Computed values

[r²SCAN] Zn2Ca [P6/mmm], -1% biaxial strain in the (0001) plane: unit-cell parameter a = 4.393 Å, unit-cell edge length c = 3.855 Å, density ρ = 4.403 g/cc, average nearest-neighbour interatomic distance = 2.753 Å, shortest bond length from Zn to its first coordination sphere = 2.537 Å, first-shell Zn bond distance (max.) = 2.537 Å
[GGA-PBEsol] double perovskite NbYBa2O6: unit-cell parameter a = 8.423 Å, density ρ = 6.140 g/cc, average nearest-neighbour interatomic distance = 2.211 Å [experiment: a = 8.436 Å, density = 6.11 g/cm³]
[GGA-PBE] Ni2VB12 [C2/c]: unit-cell parameter a = 12.38 Å, lattice parameter b = 5.554 Å, unit-cell edge length c = 7.909 Å, β angle of the conventional unit cell = 122.5 °
[GGA-PBE] ferruccite (NaBF4) [Cmcm], -1% biaxial strain in the (001) plane: unit-cell parameter a = 6.865 Å, lattice parameter b = 6.251 Å, unit-cell edge length c = 6.944 Å, density ρ = 2.447 g/cc, average nearest-neighbour interatomic distance = 1.572 Å, shortest bond length from B to its first coordination sphere = 1.416 Å [experiment: NaBF4 (Cmcm): a = 6.837, b = 6.262, c = 6.792 Å (diffraction, on the paper's own axes); unstrained NaBF4 (Cmcm): density = 2.47 g/cm³ (293.15 K)]
[GGA-PBE] Al5NP4 [Imm2], +0.8% uniaxial strain along [010]: unit-cell parameter a = 3.730 Å, lattice parameter b = 19.01 Å, unit-cell edge length c = 5.193 Å, density ρ = 2.460 g/cc, average nearest-neighbour interatomic distance = 2.199 Å, shortest bond length from N to its first coordination sphere = 1.936 Å
[GGA-PBEsol] Cr3O [P-31c], +2.4% uniaxial strain along [0001]: unit-cell parameter a = 4.495 Å, unit-cell edge length c = 9.118 Å, density ρ = 7.159 g/cc, average nearest-neighbour interatomic distance = 1.988 Å, shortest bond length from O to its first coordination sphere = 1.986 Å, first-shell O bond distance (max.) = 2.002 Å
[GGA-PBE] Mn5SiC2 [I4/mcm]: unit-cell parameter a = 5.580 Å, unit-cell edge length c = 9.648 Å
[r²SCAN] Y3Si6N11 [P4bm], at 6 GPa: unit-cell parameter a = 9.779 Å, unit-cell edge length c = 4.784 Å, density ρ = 4.279 g/cc, average nearest-neighbour interatomic distance = 1.800 Å, shortest bond length from Y to its first coordination sphere = 2.334 Å, first-shell Y bond distance (max.) = 2.494 Å